Computed values

ZnWO4 (P2/c) by DFT-PBEsol → bulk modulus 157 GPa [experiment: bulk modulus 145 GPa (wolframite)]
Be3Mn4Si3O12S (P-43n) by revTPSS → bulk modulus 114 GPa [experiment: bulk modulus 111 GPa (helvite, single crystal, single-crystal compression)]
rock-salt CrN (Fm-3m) by optB88-vdW → bulk modulus 255 GPa [experiment: bulk modulus 257 GPa (powder, 300 K, synchrotron X-ray diffraction in a large-volume press)]
Ta₂AlC MAX phase by RPBE → bulk modulus 188 GPa [experiment: bulk modulus 251 GPa (MAX phase)]
YbAgGe (P-62m) by BLYP → bulk modulus 54 GPa
gahnite (zinc aluminate) by BLYP → bulk modulus 180 GPa [experiment: bulk modulus 204 GPa (spinel, powder, 298 K, isothermal, 3rd-order Birch-Murnaghan fit, K' free, high-pressure X-ray diffraction)]
spinel zinc iron oxide (Fd3̄m) by r2SCAN+U, Reuss's bound at 300 K → bulk modulus 178 GPa [experiment: bulk modulus 180 GPa (spinel, powder, 298 K, isothermal, 2nd-order Birch-Murnaghan fit, K'=4 fixed, high-pressure X-ray diffraction)]
calcium magnesium disilicate diopside by r2SCAN+D4, Reuss's bound, as under hydrostatic pressure → bulk modulus 116 GPa [experiment: bulk modulus 114 GPa (298 K, adiabatic)]
beta-K2SO4-type thallous selenate by r2SCAN0, Reuss's bound, as under hydrostatic pressure (remark: it relaxed far from the starting structure) → bulk modulus 20 GPa
aluminium (Al) by PET-OMat, Reuss's bound at 300 K, on a structure that the potential relaxed and DFT didn't → bulk modulus 65 GPa [experiment: bulk modulus 75 GPa (adiabatic)]
CeOs₄P₁₂ (Im3̄) by r2SCAN+D3 → bulk modulus 195 GPa [experiment: bulk modulus 150 GPa (filled skutterudite, LaFe4P12 type, x-ray diffraction)]
calcite-type manganous carbonate by r2SCAN+U → bulk modulus 110 GPa [experiment: bulk modulus 107 GPa]
titanium tin carbide MAX phase (P6₃/mmc) by DFT-HSE06 → bulk modulus 148 GPa [experiment: bulk modulus 152 GPa (MAX phase)]
β-Ga2O3 (C2/m) by rVV10 → bulk modulus 154 GPa [experiment: bulk modulus 185 GPa (β, 298 K, Voigt average of measured single-crystal stiffnesses)]
PbBi₂S₄ (Pnma) by optB86b-vdW → bulk modulus 53 GPa [experiment: bulk modulus 43.9 GPa (galenobismutite, single crystal, single-crystal X-ray diffraction)]
rock-salt europium monoselenide by DFT-HSE06 → bulk modulus 44 GPa [experiment: bulk modulus 53 GPa (cubic)]
SmAlO3 (Pnma) by LAK → bulk modulus 197 GPa [experiment: bulk modulus 198 GPa (orthorhombic perovskite, Brillouin scattering)]
PbF2 (Fm-3m) by vdW-DF2 → bulk modulus 65 GPa [experiment: bulk modulus 60.17 GPa (fluorite, single crystal, 298 K, adiabatic, resonance)]
uraninite (uranous oxide) by PET-OMat, Reuss's bound at 300 K, on a structure that the potential relaxed and DFT didn't → bulk modulus 178 GPa [experiment: bulk modulus 210 GPa (angle-dispersive high-pressure XRD)]
PbFeO(BO₃) (Pnma) by optB86b-vdW, Reuss's bound, as under hydrostatic pressure → bulk modulus 70 GPa
Cs₂W₃O₉(TeO₃) (P6₃) by vdW-DF3-opt2 → bulk modulus 60 GPa
rock-salt zirconium(IV) carbide by B3LYP → bulk modulus 224 GPa [experiment: bulk modulus 223 GPa (cubic, polycrystal, 293 K)]
orthorhombic aluminium tungstate by DFT-r2SCAN → bulk modulus 54 GPa
Mg₁₀Si₃O₁₄(OH)₄ (Pnn2) by optB88-vdW → bulk modulus 143 GPa [experiment: Mg10Si3O14(OH)4 (superhydrous phase B, Pnnm): bulk modulus 132 GPa (300 K)]